Simulation summary

Within PET-MAD-S 1.6 (machine-learned potential), trigonal In<sub>2</sub>GaP<sub>2</sub>Sb [P3m1] (remark: without LO-TO splitting) is found to have a highest Γ-point phonon frequency of 346 cm-1.

orthorhombic ZrVSiGe [Pmm2] was studied in PET-OMat-S (machine-learned potential) (remark: without LO-TO splitting), where its highest Γ-point phonon frequency equals 360 cm-1.

Within revTPSS, rock-salt YSb (remark: without LO-TO splitting) is found to have a highest Γ-point phonon frequency of 168 cm-1.

orthorhombic ordered GaP<sub>0.8</sub>As<sub>0.2</sub> [Imm2] was studied in PET-OMat-S+D3(BJ) (machine-learned potential) (remark: without LO-TO splitting), where its highest Γ-point phonon frequency equals 384 cm-1.

ScGa2AlO6 [Cm] was studied in DFT (LDA) (remark: without LO-TO splitting), where its highest Γ-point phonon frequency equals 764 cm-1.

delafossite CuInO<sub>2</sub> (-3% uniaxial strain parallel to [0001]) was studied in DFT (LDA) (remark: without LO-TO splitting), where its highest Γ-point phonon frequency equals 718 cm-1. In experiments on unstrained CuInO2 (3-layer polytype, R-3m), the highest zone-centre phonon is 678 cm⁻¹ (powder, Raman).

rhombohedral ordered PbS<sub>0.5</sub>Se<sub>0.5</sub> [R-3m] ((0001) biaxial strain, ε = +4.5%) was studied in DFT-PBEsol (remark: without LO-TO splitting), where its highest Γ-point phonon frequency equals 176 cm-1.

CuAu-type CuInSe<sub>2</sub> (pressurized to 1 GPa) was studied in PET-MAD-S 1.6 (machine-learned potential) (remark: without LO-TO splitting), where its highest Γ-point phonon frequency equals 209 cm-1. In the lab, CuInSe2 (I-42d) at ambient pressure shows a highest zone-centre phonon of 212 cm⁻¹ (unpolarised far-infrared reflectivity).

cubic CsO4Cl [F-43m] (+0.8% biaxial strain in the (001) plane) was studied in PET-MAD-S 1.6 (machine-learned potential) (remark: without LO-TO splitting), where its highest Γ-point phonon frequency equals 1079 cm-1.

Within SevenNet-0 (machine-learned potential), wurtzite InAs [P6<sub>3</sub>mc] (remark: without LO-TO splitting) is found to have a highest Γ-point phonon frequency of 189 cm-1. Experiment gives InAs (P63mc) a highest zone-centre phonon of 217.2 cm⁻¹ (nanostructure, 78 K, Raman scattering).

trigonal Pt<sub>2</sub>Al<sub>3</sub> [P-3m1] was studied in PET-OMat-S (machine-learned potential) (remark: without LO-TO splitting), where its highest Γ-point phonon frequency equals 344 cm-1.

orthorhombic BeS<sub>2</sub> [Cccm] was studied in DFT-PBEsol (remark: without LO-TO splitting), where its highest Γ-point phonon frequency equals 767 cm-1.

Within PET-OMat-S (machine-learned potential), ScInS2Te [Imm2] (remark: without LO-TO splitting) is found to have a highest Γ-point phonon frequency of 354 cm-1.

Within PET-OMat-S+D3(BJ) (machine-learned potential), rhombohedral Mg<sub>2</sub>PI [R3m] (remark: without LO-TO splitting) is found to have a highest Γ-point phonon frequency of 417 cm-1.

Zr2CN [P4/mmm] (+3% uniaxial strain along [001]) was studied in DFT-PBE (remark: without LO-TO splitting), where its highest Γ-point phonon frequency equals 512 cm-1.

A two-dimensional structure of GeS (both in-plane lattice constants changed by +1%) was studied in DFT-PBE (remark: without LO-TO splitting), where its highest Γ-point phonon frequency equals 337 cm-1.